compound; space group; case; experiment; theory; remark; result
Ag1 Cu1 Mg1; Imma, #74; -; -; PET-MAD-S 1.6 (machine-learned potential); -; cell volume per atom 16.5 Å³ per atom
TaNbP2; Imm2; +1.6% biaxial strain in the (001) plane; -; PBE; -; min. optical phonon freq. at Γ (imag. as negative) 143.6 cm^-1
C5 Hf2 Mo2 Nb2; Cm, #8; -1.6% (001) biaxial strain; -; r²SCAN; -; "cell parameter a 5.454 Å; cell parameter along the b axis 9.234 Å; cell length c 5.576 Å; density 9.997 g/cm^3; nearest-neighbor distance averaged over all atoms 2.118 Å; shortest Nb–X distance (X in the first shell) 2.096 Å"
KNa2PS4; I-42m; on the lattice of KAg2PS4; -; PBE; without LO-TO splitting; highest optical phonon frequency at Γ 548 cm^-1
Cd1 O7 V2 Zn1; C2, #5; +2.25% (001) biaxial strain; -; LDA; -; "longest Zn–X distance (X = first-shell neighbor) 2.115 Å; out-of-plane strain ε_⊥ for the (001) orientation -2.649 %"
Al1 As1 Ga1 P1; Pm, #6; -; -; PBEsol; -; "cell parameter a 5.561 Å; cell parameter along the b axis 3.933 Å; cell length c 7.865 Å; density 3.911 g/cm^3; nearest-neighbor distance averaged over all atoms 2.392 Å; interaxial angle β in the conventional cell 90.01 deg"
ordered Mg₀.₅Zn₀.₅Se; P3m1, #156; +1% axial strain in the [11̄00] direction; -; MACE-MPA-0 (machine-learned potential); -; cell volume per atom 25.6 Å³ per atom
Fe1 Ni1 O4 V1; Cc, #9; -; Fe1 Ni1 O4 V1 (spinel, Fd-3m): saturation moment per atom = 0.1 μB (0 K); r²SCAN; -; net magnetization 0.00 μ_B/atom
Co1 Ni1 Si2; P4/mmm, #123; -; -; PBE; -; "density 6.551 g/cm^3; nearest-neighbor distance averaged over all atoms 2.419 Å; cell parameter a 2.802 Å; cell length c 5.611 Å; average distance from the Ni site to its 14 nearest neighbors 2.599 Å"
Sr2ZrNbO6; P4/mmm; -; -; PBEsol; -; "density 5.611 g/cm^3; nearest-neighbor distance averaged over all atoms 2.187 Å; cell parameter a 4.069 Å; cell length c 8.141 Å; average distance from the Zr site to its 6 nearest neighbors 2.049 Å"
YTlOSe; Pmm2; -0.8% biaxial strain in the (010) plane; -; PBEsol; -; calculated VBM–CBM gap 0.35 eV
Cu1 Ga1 S1 Se1; P3m1, #156; -0.75% axial strain in the [0001] direction; -; PBE; -; "density of states within about 0.2 eV of the Fermi energy 0.284 states/eV per atom; average electron speed at the Fermi level 2.461 10⁵ m/s; total energy per atom referenced to zero strain 0.380 meV/atom; σ_uniaxial (tensile > 0) -0.715 GPa"
α-quartz GeO2; P3221; at 4.5 GPa; -; rigid-ion Morse (force field); -; min. optical phonon freq. at Γ (imag. as negative) 153.6 cm^-1
Ge4SSe3; Pm; -; -; rev-vdW-DF2; -; cell volume per atom 22.8 Å³ per atom
Hf1 Mn1 O3; R3̄, #148; -; -; SevenNet-l3i5 (machine-learned potential); without LO-TO splitting; highest optical phonon frequency at Γ 616 cm^-1
Ba1 Mn1 Sb2; I4/mmm, #139; pressure: 0.5 GPa; Ba1 Mn1 Sb2 (I4/mmm): ordered moment = 3.95 μB (for Mn, at 4 K, by neutron diffraction, on a single crystal); PBE+U; -; maximum spin magnetic moment on a single atom 4.358 μB